DFT results

formula, space group, case, experiment, functional, remark, result
trigonal VReS4, P-3m1, -, -, DFT (LDA), doubtful: it includes the strain energy of another functional's geometry, E_f -0.8 eV atom⁻¹
zinc-blende aluminium nitride, -, +1.5% equibiaxial strain in (111), "AlN (F-43m): smallest direct gap 5.93 eV (film, spectroscopic ellipsometry)", HSE06@PBE, -, theoretical E_g (direct) 5.150 eV
trigonal BaCd2P2, P-3m1, "under biaxial strain of +1.6% in the (0001) plane, other dimensions fixed", -, DFT-PBEsol, -, harmonic mean of the directional hole effective masses 0.121 m_e
cubic RbSrLaTeO6, F-43m, 6 GPa, -, PET-OMat-S (machine-learned potential), -, average volume per atom 15 Å3/atom
monoclinic SnGeSiTe6, Cc, -, -, SCAN, -, theoretical E_g (direct) 0.626 eV
trigonal Cd2BeS3, P3m1, -, -, DFT-PBEsol, -, wavenumber of the lowest-lying optical phonon at the Brillouin zone centre (negative if imaginary) 33.80 cm^-1; ε_∞ (isotropic average) 6.052; direction-averaged n(0) 2.460
B5AlN6, R3, "+2% uniaxial strain along [0001], other dimensions held", -, PET-MAD-S 1.6 (machine-learned potential), -, E_strained − E_unstrained 5.600 meV atom⁻¹; uniaxial stress σ (positive in tension) 13.33 GPa
ThCr2Si2-type BaNi2As2, -, +1.5% equibiaxial strain in (001), -, DFT-PBEsol, -, lattice strain perpendicular to the (001) planes -2.113 %
monoclinic HfZr3O8, C2/c, -, -, DFT-PBE, -, theoretical density 7.000 g/cc; mean distance to the closest neighbouring atom 2.071 Å; a 10.22 Å; lattice constant b 10.22 Å; unit-cell edge length c 7.339 Å; angle between the a and c axes of the conventional cell 134.1 °
tetragonal GaAlWO6, P-421m, -, -, revPBE, doubtful, ε_∞ (isotropic average) 5.359
SnSeS, -, "two-dimensional structure, biaxially strained in plane by +3%", -, DFT-PBEsol, -, CBM depth below vacuum 5.5 eV
monoclinic Ta2Nb5C7, C2/m, "C2/m-type order, 33% pairs of dissimilar atoms", -, PET-OMat-S (machine-learned potential), -, average volume per atom 11 Å3/atom